At the the study of a defect (r2SCAN+rVV10, against HSE06's band edges) level, interstitial P in CsBiHgSe3 (space group Cmcm) shows a defect's formation energy in mid-gap, under the growth that favours it of 1.52 eV and an interstitial's formation energy in mid-gap, from its element of 1.52 eV.

At the r2SCAN level, interstitial C in Pd7In (space group I4/mmm) shows a binding energy of one added C atom of -0.48 eV, a volume that one added C atom takes up of 8.8 Å³ and a change of the cell's net moment with one C atom added of 0.00 μB.

According to HSE06, Ag2Ta4O11 (space group R-3c) has a calculated least direct gap of 4.20 eV. In experiments on it, the band gap is 3.9 eV (powder).

According to r2SCAN, the (20-1) X2-Y2SiO5 surface (space group C2/c, no. 15) has a surface energy of 1.1 J/m².

According to r2SCAN, GaLiGe2Se6 (space group Cc, no. 9) has an electronic permittivity by r2SCAN of 5.85.

According to HSE06, BeCdGe2As4 (space group I-4) has a calculated least direct gap of 1.11 eV.

At the r2SCAN+rVV10 level, the (10-10) MgSc2O surface (space group P6_3/mmc, no. 194) shows a surface energy of 1.2 J/m².

At the r2SCAN+D4 level, Th2CI3 (space group Pbcn, no. 60) (remark: the magnetic order is undecided) shows a net magnetic moment of 0.2 μB per atom.